r²SCAN predicts that Ga-site Hg in hexagonal LaPdGa in P-6m2 (1-in-12 replacement) has a substitution energy of 0.40 eV.

r2SCAN+SOC predicts that Pt-site Au (site 2 of 3) in orthorhombic TaRh6Pt5 in Cmmm (1-in-15 replacement) (remark: doubtful: it includes the strain energy of another functional's geometry) has a substitution energy of 0.81 eV.

AM05 predicts that a neutral Fe vacancy (14-fold site) in TiTa2Fe3 in P4/mmm (24-atom cell, from the pure elements) (remark: doubtful: it includes the strain energy of another functional's geometry) has a formation energy of 1.98 eV.

PET-OMat-S (machine-learned potential) gives triclinic Li2TlMnBr6 in P-1 (remark: without LO-TO splitting) a highest zone-center phonon frequency of 288 cm-1.

GGA-PBEsol gives monoclinic K4IrO4 in C2/m a largest spin moment on one atom of 1.279 μB.

DFT-LDA gives tetragonal KLi2F3 in I4/mmm a hole mass (harmonic mean over directions) of 2.027 m_e.

WC gives the (100) surface plane of orthorhombic Cd3Zn2SeTe4 in Imm2 (8.8-Å-thick slab) a calculated smallest direct gap of 1.546 eV.

HSE predicts that the (010) surface of La2CoPtO6 in P21/c (5.8 Å film) has an ionization energy of 5.52 eV.

r²SCAN gives tetragonal TaNb2W3 in P4/mmm a density of states within about 0.2 eV of the Fermi level of 0.698 states/eV per atom.

r²SCAN predicts that a neutral missing Rb atom in monoclinic CsRbK2Cl4 in P2/m (32-atom supercell) has a net spin moment of the cell of 1 μB and a largest spin moment on one atom of 0.122 μB.

r2SCAN+SOC predicts that the (10-11) surface plane of rhombohedral Ir3Cu2 in R-3m (9.2-Å-thick slab) has a work function of 5.08 eV.

DFT-LDA gives tetragonal K4Mg4As2BiSb in I4mm a formation energy of -0.64 eV/atom.

PBE0 gives hexagonal WMoS2Se2 in P-6m2 a calculated widest gap near the Fermi level of 1.317 eV and a calculated gap between filled and empty levels of 1.317 eV. Experimentally, WMoS2Se2 (alloy, P63/mmc) has an optical gap of 1.74 eV (nanostructure, UV-Vis absorbance).

r2SCAN0 predicts that S-site Bi (site 2 of 3) in hexagonal La3CuSiS7 in P6_3 (1-in-14 replacement) (remark: doubtful) has a calculated widest gap near the Fermi level of 1.218 eV.

SOGGA predicts that cubic Cs2UBr6 in Fm-3m has a calculated widest gap near the Fermi level of 2.229 eV and a calculated gap between filled and empty levels of 0.000 eV.

HSE06+D3 gives a sheet of MgPSe3 in R-3 (1 layer) a mean distance to the nearest neighbour of 2.296 Å, a height between the outermost atoms of 3.424 Å and a lattice constant a of 6.379 Å.

GW (G₀W₀@r2SCAN) predicts that tetragonal InAl4P2As3 in I-4m2 has a calculated widest gap near the Fermi level of 1.897 eV and a calculated gap between filled and empty levels of 1.897 eV.

HSE gives tetragonal CaTaIr in P4/nmm a density of states within about 0.2 eV of the Fermi level of 0.462 states/eV per atom.

GGA-PBEsol predicts that the (001) surface plane of orthorhombic BaY3Ru in Pmma (13.3-Å-thick slab) has a surface energy of 0.63 J/m2.

vdW-DF-C09 predicts that La substituting for Zr (site 2 of 2) in ZrSnS3Se in P3m1 (1 in 6) (remark: doubtful: it includes the strain energy of another functional's geometry) has a substitution energy of 0.33 eV.

HSE gives Ga substituting for C in MnHgC4N4Se4 in I-4 (1 in 8) a calculated gap between filled and empty levels of 1.589 eV, a net spin moment of the cell of 7 μB and a largest spin moment on one atom of 4.440 μB.

r2SCAN+SOC gives the (110) surface plane of tetragonal ordered Hf0.5Ti0.5Ag in P4mm (7.1-Å-thick slab) a work function of 4.29 eV.

MACE-MPA-0 (machine-learned potential) predicts that rhombohedral IrRh2NiAl4 in R-3m (remark: doubtful: the cell is unstable against strain in DFT) has a bulk modulus of 201 GPa.

r²SCAN predicts that Mo-site Ta in Mo2GaC MAX phase in P6_3/mmc (1-in-16 replacement) has a density of states within about 0.4 eV of the Fermi level of 0.548 states/eV per atom.